Simulation summary

Hg3In3As2PSe3 (Cm), +3% biaxial strain in the (010) plane
functional: PET-MAD-S 1.6 (machine-learned potential)
volume: 29.4 Å^3/atom

Zr2AgZn6 (P6/mmm, #191)
functional: GGA-PBEsol
volume: 16.0 Å^3/atom

HfZrO4 (hafnium zirconate) (P-4m2, #115), at 5 GPa
functional: PET-MAD-S 1.6 (machine-learned potential)
volume: 10.9 Å^3/atom

B3N2P (C222)
functional: rev-vdW-DF2
volume: 7.8 Å^3/atom

Cd5Se3Te2 (R3m, #160), +1.5% uniaxial strain along [0001]
functional: MACE-MPA-0 (machine-learned potential)
volume: 33.0 Å^3/atom

ScAlSi (Cmcm, #63)
functional: PET-OMat-S (machine-learned potential)
volume: 17.4 Å^3/atom

K2Li4BiSb (Pmm2, #25)
functional: HISS
volume: 28.4 Å^3/atom

PbGe3Se2Te2 (Cm, #8)
functional: GGA-PBEsol
volume: 25.8 Å^3/atom

beta-erbium dihydride (Fm-3m, #225), -2% biaxial strain in the (110) plane
functional: GGA-PBEsol
volume: 11.0 Å^3/atom
experimental value: unstrained ErH2 (Fm-3m): volume 11.20 Å³/atom (diffraction)

Sc4S3O5 (Cm)
functional: SevenNet-0 (machine-learned potential)
volume: 16.6 Å^3/atom

HfTi4S10 (C2/m, #12), +0.8% biaxial strain in the (001) plane
functional: rVV10
volume: 20.4 Å^3/atom

Pb3SnSe4 (R-3m), -1% biaxial strain in the (0001) plane
functional: r²SCAN
volume: 28.6 Å^3/atom